When In2Al2SbAs3 (Cm) is calculated with PET-OMat-S+D3(BJ) (machine-learned potential), the θ_D from elastic constants is 271.0 K. When Cs2SiH6 (Fm-3m, no. 225) is calculated with PET-OMAD-S (machine-learned potential), the min. optical phonon freq. at Γ (imag. as negative) is 67.00 cm^-1. We ran PET-OMat-S (machine-learned potential) on GaAl2BP4 (Pmm2, no. 25) and found that its ΔH_f is -0.4 eV atom⁻¹. We ran SevenNet-l3i5 (machine-learned potential) on Sc2NS (R-3m, no. 166) (remark: without LO-TO splitting) and found that its highest optical phonon frequency at Γ is 520 cm^-1. We ran SevenNet-0 (machine-learned potential) on ordered ZnIn0.5Ga1.5O4 (R-3m, no. 166) and found that its V/N is 11 Å3/atom. We ran hybrid DFT (HSE06) on Ti2Si (I4/mcm, no. 140) and found that its V/N is 15 Å3/atom. We ran hybrid DFT (HSE06) on HfTaO4 (I41md, no. 109) (at the lattice parameters of HfVO4) (remark: doubtful: the run may have ended in a false, metastable or unconverged electronic or spin state) and found that its average DOS within approximately ±0.4 eV of the Fermi level is 0.351 states/eV per atom. When Sr2ZnTe2F2 (P-4m2, no. 115) (+3.6% equibiaxial strain in (100)) is calculated with TM, the V/N is 25 Å3/atom. When Y3PtNi2 (P4/mmm, no. 123) is calculated with DFT (PBEsol), the average DOS within approximately ±0.2 eV of the Fermi level is 0.634 states/eV per atom, the shear modulus (VRH average) is 38.80 GPa, the E_Hill is 103.3 GPa, the stiffness matrix element C11 is 161.3 GPa, the stiffness matrix element C12 is 69.83 GPa and the stiffness matrix element C13 is 72.54 GPa. When VTl2F4 (I4/mmm, no. 139) is calculated with DFT (PBEsol), the compression modulus is 47 GPa. We ran DFT-LDA on Zr4PN3 (Pm-3m, no. 221) and found that its polycrystalline longitudinal sound velocity is 7.713 km/s, its polycrystalline transverse sound velocity is 4.471 km/s and its θ_D from elastic constants is 626.8 K. We ran DFT (PBEsol) on chalcopyrite CuAlS2 (remark: without LO-TO splitting) and found that its highest optical phonon frequency at Γ is 436 cm^-1. In the lab, it shows a highest zone-centre phonon of 446 cm⁻¹ (single crystal, 300 K, Raman scattering).